Simulation summary

At the r²SCAN level, rhombohedral B₇As₃Sb₄ in R3 shows a hole mass (harmonic mean over directions) of 0.214 m_e. According to PBEsol, trigonal Zr₃Hf₂N₄ in P3̄m1 has a volume of 12.9 Å³/atom. According to DSH, trigonal Sc₄SrCdO₈ in P3̄1m has a theoretical band gap of 2.90 eV. According to MACE-MPA-0 (machine-learned potential), CrMn3 in Pm-3m has a formation energy of 0.05 eV/atom. At the SevenNet-0 (machine-learned potential) level, Ti3NbCu3 in R3m shows a bulk modulus of 117 GPa. According to r²SCAN, tetragonal Ag₆GeSO₈ in I4₁/amd ((001) biaxial strain, ε = +0.5%) has a strain normal to the (001) plane of -0.676 %. At the GAM level, trigonal CoMgK₂H₆ in P3̄m1 (at 2.5 GPa) shows a density of states within about 0.2 eV of the Fermi level of 0.321 states/eV per atom. In the lab, unstrained SbO2 (Pna21) shows a band gap of 3.26 eV (powder, UV-vis absorption at room temperature). According to GW (G₀W₀@r²SCAN), monoclinic antimony tetroxide in C2/c (at the lattice parameters of BiO₂) has a theoretical smallest direct gap of 3.184 eV. According to r²SCAN+rVV10, monoclinic AuAgS₂ in C2/m ((010) biaxial strain, ε = +2.25%) has a volume of 20.8 Å³/atom. At the r²SCAN level, tetragonal Mn₂WVTa₄ in P4/mmm ((001) biaxial strain, ε = +2%) shows a lattice constant a of 3.174 Å, a lattice constant c of 12.42 Å, a density of 14.18 g/cm³, a mean distance to the nearest neighbour of 2.713 Å, a shortest distance from Mn to its first shell of neighbours of 2.695 Å and a longest distance from Mn to its first shell of neighbours of 2.700 Å. At the ωB97X level, monoclinic C₄H₁₀Cl₂N₁₀Zn in C2/c (biaxially strained by +3.6% in the (001) plane, cell otherwise fixed) shows a theoretical band gap of 10.41 eV. According to HSE06, monoclinic Cu₆Ag₆RuCo₃ in Pm (+1% strain along [100], no Poisson relaxation) has a theoretical band gap of 0.00 eV. According to PET-MAD-S 1.6 (machine-learned potential), triclinic Ir₈Te₅S₇ in P1 ((001) biaxial strain, ε = -2.4%) has an energy relative to the unstrained cell of 20.99 meV/atom and a mean in-plane stress, positive in tension of -7.712 GPa. According to PBEsol, monoclinic Pd₂Rh₇Ni in C2 ((001) biaxial strain, ε = -0.8%) has a volume of 13.3 Å³/atom. According to PBEsol, tetragonal V₄W in I4/m ((001) biaxial strain, ε = -1%) has a density of states within about 0.2 eV of the Fermi level of 1.377 states/eV per atom, an energy relative to the unstrained cell of 3.166 meV/atom and a mean in-plane stress, positive in tension of -3.637 GPa. At the MS2 level, trigonal Pb₃H₄Br₂ in P3̄m1 shows a theoretical smallest direct gap of 2.453 eV. At the HSE06 level, trigonal BiRh₃Mn₂ in P3̄m1 shows a net magnetic moment of 1.69 μB/atom. In the lab, GaSe (hexagonal) shows a density of 5.03 g/cm³ (300 K). At the r²SCAN level, hexagonal gallium selenide in P6₃/mmc shows a density of 5.001 g/cm³, a mean distance to the nearest neighbour of 2.663 Å, a lattice constant a of 4.613 Å, a lattice constant c of 5.359 Å and a shortest distance from Ga to another atom of 2.663 Å. According to PET-OMAD-S (machine-learned potential), cubic AuYBa₂O₆ in Fm3̄m has a volume of 14.5 Å³/atom. According to r²SCAN, Na2HI in P4/mmm has a volume of 27.4 Å³/atom. At the BLYP level, orthorhombic Cu₂TiHf₃ in Amm2 (remark: doubtful: it includes the strain energy of another functional's geometry) shows a formation energy of -0.13 eV/atom. According to DD-RSH-CAM, hexagonal Bi₂Si₃O₉ in P6₃/m (at 6 GPa) has a theoretical band gap of 6.33 eV. According to HSE06+D3, triclinic C₁₇H₂₂B₁₀ in P1̄ (at 0.5 GPa) has a theoretical smallest direct gap of 2.831 eV. According to r²SCAN, hexagonal Al₃Ru in P6₃/mmc has a bulk modulus of 152 GPa.